{"compound": "TaMo₂", "space_group": "Fd-3m", "method": "TPSS", "mean atomic volume [Å3/atom]": 17.0}
{"compound": "Mg4RhCd", "space_group": "P4/mmm", "method": "GGA-PBEsol", "mean atomic volume [Å3/atom]": 18.5}
{"compound": "Cr₂MoVN₄", "space_group": "P3m1", "system": "+2.4% biaxial strain in the (0001) plane", "method": "GGA-PBEsol", "mean atomic volume [Å3/atom]": 8.8}
{"compound": "CaFe₂Si₂", "space_group": "I4/mmm", "system": "+1% uniaxial strain along [100]", "method": "r²SCAN", "mean atomic volume [Å3/atom]": 15.6}
{"compound": "RaSnCl₆", "space_group": "R-3", "method": "GGA-PBEsol", "mean atomic volume [Å3/atom]": 26.4}
{"compound": "HfPdSi", "space_group": "P-6m2", "method": "PET-OMAD-S (machine-learned potential)", "mean atomic volume [Å3/atom]": 16.1, "experiment": "HfPdSi (Pnma): volume 16.05 Å³/atom (diffraction)"}
{"compound": "As₂SSe₂", "space_group": "R-3m", "system": "-2.25% biaxial strain in the (0001) plane", "method": "SevenNet-l3i5+D3(BJ) (machine-learned potential)", "mean atomic volume [Å3/atom]": 20.9}
{"compound": "Mg₃Hg₃S₄Te₂", "space_group": "P3m1", "method": "r²SCAN+SOC", "mean atomic volume [Å3/atom]": 27.6}
{"compound": "Rh2AgIn3", "space_group": "P4/mmm", "method": "AM05", "mean atomic volume [Å3/atom]": 17.2}
{"compound": "Mg₂HfS₃O", "space_group": "Cm", "method": "r²SCAN", "mean atomic volume [Å3/atom]": 21.1}
{"compound": "InGa₃PSb₃", "space_group": "P3m1", "method": "GGA-PBEsol", "mean atomic volume [Å3/atom]": 27.8}
{"compound": "rhombohedral BaBiO3", "space_group": "R-3", "method": "vdW-DF2", "mean atomic volume [Å3/atom]": 18.1, "experiment": "volume 16.58 Å³/atom (diffraction)"}
{"compound": "Be₄ZrTi", "space_group": "Immm", "system": "+1% biaxial strain in the (001) plane", "method": "PET-MAD-S 1.6 (machine-learned potential)", "mean atomic volume [Å3/atom]": 12.8}
{"compound": "Rh₃Ni", "space_group": "P-6m2", "method": "LDA", "remark": "not the ground state; doubtful", "mean atomic volume [Å3/atom]": 12.6}
{"compound": "SrSnF₆", "space_group": "Fm-3m", "method": "r²SCAN", "mean atomic volume [Å3/atom]": 21.0}
{"compound": "Zr₂NiP", "space_group": "Amm2", "method": "r²SCAN+rVV10", "mean atomic volume [Å3/atom]": 16.6}